DFT results

PBEsol gives niobium vanadium carbide (NbV2C2) [R-3m] a formation energy of -0.56 eV per atom.
r2SCAN+rVV10 gives the Hf-Ti-Mo-Ni compound HfTiMoNi [F-43m] a formation energy of -0.24 eV per atom.
MACE-MPA-0 (machine-learned potential) predicts that Ti4CO [P2/m] has a formation energy of -1.30 eV per atom.
r2SCAN predicts that CuGa5O8 [F-43m] has a formation energy of -1.84 eV per atom.
LDA gives ScSb3Se3Te3 [Pm] (remark: doubtful: it includes the strain energy of another functional's geometry) a formation energy of -0.47 eV per atom.
HSE06 predicts that scandium gallium silicide (Sc2GaSi2) [P4/mbm] has a formation energy of -0.71 eV per atom.
PBEsol gives the Ni-Ag-Sn compound NiAgSn8 [C222] a formation energy of -0.10 eV per atom.
HSE06 predicts that the Hf-Au-Ni-Zn compound HfAuNiZn [F-43m] has a formation energy of -0.36 eV per atom.
r2SCAN predicts that the Au-Cu compound AuCu [P-6m2] has a formation energy of 0.03 eV per atom. Experiment gives AuCu (P4/mmm) a formation enthalpy of -17.99 kJ/mol, or -0.09323 eV/atom (320 K, liquid tin solution calorimetry).
rev-vdW-DF2 gives hafnium zirconium titanium phosphide (HfZrTi2P2) [I4mm] (remark: doubtful: it includes the strain energy of another functional's geometry) a formation energy of -1.18 eV per atom.
vdW-DF2 predicts that niobium gallium carbide (Nb2GaC) [R3m] has a formation energy of -0.46 eV per atom.
PBEsol predicts that the V-Nb-Rh compound VNbRh6 [P4/mmm] has a formation energy of -0.46 eV per atom.
BEEF-vdW predicts that Sr2MgAl3 [Cm] (remark: doubtful: it includes the strain energy of another functional's geometry) has a formation energy of -0.19 eV per atom.
r2SCAN predicts that titanium ruthenium molybdenum nitride (TiRu2MoN4) [P3m1] has a formation energy of -0.21 eV per atom.
r2SCAN+SOC predicts that Ag2ZnGeSeTe3 [Cm] has a formation energy of -0.22 eV per atom.
PBEsol gives LiHfIrGe [F-43m] a formation energy of -0.75 eV per atom.